Simulation summary

Crystal, Symmetry, Case, Theory, Remark, Computed bandgap [eV], expt.
PbHgY, P6_3mc, -, HSE06, -, 0.00, -
VTi2Si3C6, P3m1, -, MGGAC, -, 0.00, -
ordered Zn4Al0.5Ga0.5, C2/m, "(001) in-plane biaxial strain of -1.5%, no out-of-plane cell relaxation", LDA, -, 0.00, -
InGa5P2Sb4, P3m1, -1.5% biaxial strain in the (0001) plane, r2SCAN, -, 0.00, -
Bi4As2Se3, P-3m1, +0.75% uniaxial strain along [1-100], HSE06+D3, -, 0.73, -
Sn3Cd3S4Se2, C2/m, cell parameters taken from Pb3Sn3S4Se2, PBEsol, -, 0.32, -
V2CAs2, R-3m, (0001) in-plane biaxial strain of -1.5%, r²SCAN+D3(BJ), -, 0.00, -
HgCd5S5Te, P3m1, -, PBE0, doubtful: the result may owe much to the strain of another method's geometry, 0.99, -
Mo2As2P, Cm, -, HSE06, -, 0.00, -
C6H9FO4, P2_12_12_1, P = 6 GPa, HSE06+D3(BJ), -, 5.92, -
SnTe3, Cmcm, -, HSE06, -, 0.00, -
RhC4N2H4Br2, Cmmm, -, PBEsol+DMFT, -, 0.28, -
Zn3Pt2La, P6/mmm, -, rMS-RPBEl, -, 0.00, -
AlB2-type molybdenum diboride, -, -, r²SCAN+rVV10, -, 0.00, "band gap = 0 eV (hexagonal, metallic, no gap)"
Fe2HfB2, I4/mmm, -, PBEsol+SOC, -, 0.00, -
Ru, Fm-3m, -, MS-PBEl, -, 0.00, "Ru (P63/mmc): band gap = 0 eV (a metal, no gap)"
C26H34N4, P-1, P = 1 GPa, PBE0, -, 3.04, -
SnGa2NiAg2La3, Cm, -, HSE06, -, 0.00, -
CuPbMg2O4, Pmm2, -, HSE06, -, 1.99, -
AlGa2N2P, Imm2, (010) in-plane biaxial strain of +0.5%, B1WC, -, 1.14, -
C9H5N, P-1, -, HSE06+D3(BJ), -, 3.80, -
ordered Sn0.5Ge0.5Se, R-3m, -, LDA, -, 0.00, -
C3H5As3O8, Cmc2_1, -, r²SCAN+D3(BJ), -, 2.49, -
W2SnO8, P-3m1, -, HSEsol, -, 5.58, -
B2 MnPd, Pm-3m, -, HSE06, not the ground state, 0.00, "MnPd (P4/mmm): band gap = 0 eV (metallic, no gap)"
NiCo2HfSi5, P3m1, [0001] axis strained uniaxially by +1.6%, HSE06, -, 0.00, -
ordered GaTe0.5S0.5, R3m, "-3% [1-100] uniaxial strain, lateral dimensions fixed", sX-LDA, -, 0.89, -
SnHf4S9Se, P3m1, -, MS2, -, 0.74, -
N2Se3O2, C2/c, -, vdW-DF2, -, 0.00, -
Ba3Ga2Ge2, Immm, +1.2% biaxial strain in the (001) plane, PBEsol, -, 0.00, -
SnIn2FeO6, R3, -, r²SCAN+rVV10, "doubtful: the run may have ended in a false, metastable or unconverged electronic or spin state", 0.00, -
Hg4BeTe5, I-4, (001) in-plane biaxial strain of +0.8%, LDA, -, 0.00, -